DFT results

In2Al4P3As3 in No. 156 was studied in PBEsol, where its bulk modulus equals 72 GPa.
LaAg2Al2 in No. 139 (at 6 GPa) was studied in PBEsol, where its calculated band gap equals 0.0 eV.
4H-SiC in P63mc (-1% biaxial strain in the (10-10) plane) was studied in Tersoff (force field), where its volume equals 10 Å³ per atom. Experimentally, unstrained SiC (R3m) has a volume of 10.36 Å³/atom (diffraction).
Within rev-vdW-DF2, W2NiAl3 in No. 166 (remark: without LO-TO splitting) is found to have a top optical phonon of 591 cm⁻¹.
Na2AlGaS4 in No. 82 was studied in OFR2, where its mean electron mass equals 0.31 electron masses.
Within GW (G0W0 from r2SCAN), H2AlCl5 in No. 1 is found to have a calculated band gap of 8.9 eV.
Within PBEsol, Sc6Ni2PdZn3 in Cmmm is found to have a density of states within about 0.4 eV of the Fermi level of 0.716 states/eV per atom, a shear modulus (Hill average) of 44.59 GPa, a Young's modulus (Hill average) of 116.3 GPa, a highest zone-centre vibration of the computed cell of 256.8 cm⁻¹, an energy of mixing from Sc2NiZn and Sc2PdZn in the P4/mmm structure of 5.999 meV/atom and a Poisson's ratio (Hill average) of 0.305.
Ta5NbN10 in Amm2 was studied in HSE06 (remark: doubtful), where its mean electron mass equals 0.66 electron masses.